Computed values

compound & space group & case & experimental value & functional & remark & result \\
\hline
GeBi₂Te₄ & No. 160 & - & - & DFT-PBEsol & doubtful & electron effective mass 0.12 m_e \\
Cr₃Si & No. 225 & (110) facet, 4.0 Å thick layer & - & DFT-PBEsol & doubtful & density of states within about 0.2 eV of the Fermi level 0.830 states/eV per atom; spin polarisation near the Fermi level 31.85 %; largest spin moment on one atom 1.558 μB \\
SnSSe & No. 156 & P substituting for Se (P_Se) (site 2 of 3), 1-in-12 replacement & SnSSe (alloy, P-3m1): band gap 1.59 eV (nanostructure, diffuse reflectance) & PBEsol0 & doubtful & theoretical widest gap near the Fermi level 0.645 eV; net spin moment of the cell 1 μB \\
LiC₆ & No. 191 & (101̄0) facet, 14.9 Å thick layer & - & DFT-r2SCAN & - & density of states within about 0.2 eV of the Fermi level 0.235 states/eV per atom \\